DFT results

compound	space group	system	experiment	functional	result
KBe4P3	R-3m	-	-	r2SCAN meta-GGA	net magnetization 0.0 μB per atom
CrNb5O6	P4/mmm	(001) surface	-	RPBE	energy of nitrogen adsorption with the revised Perdew–Burke–Ernzerhof (RPBE) functional -1.68 eV
Ru2ZrAl	P4/mmm, tetragonal	-	-	r2SCAN meta-GGA	incompressibility 204 GPa
Ti6C2N3	C2/m, monoclinic	dilute Cu solute	-	r2SCAN meta-GGA	enthalpy of solution of Cu 3.15 eV; solution energy of Cu referenced to its chemical potential at saturation 3.17 eV; change in crystal volume on incorporating a single copper impurity 8.7 Å³; ΔH_sol(saturation) − ΔH_sol(elemental reference) 0.02 eV
Ba3Rh2O9	R-3c, rhombohedral	-	-	HSE06 hybrid DFT	calculated smallest direct gap 2.17 eV
BaCe2O4	Cmcm, orthorhombic	(130) face	-	r2SCAN meta-GGA	non-dissociative N2 adsorption energy with the r2SCAN functional -0.59 eV
Ba2MoO5	Pnma	-	-	r2SCAN meta-GGA	shear modulus G 44 GPa; Young modulus 112 GPa
LaIr2	Fd-3m, cubic	-	volume 18.92 Å³/atom (diffraction)	r2SCAN+rVV10	volume 19 A^3/atom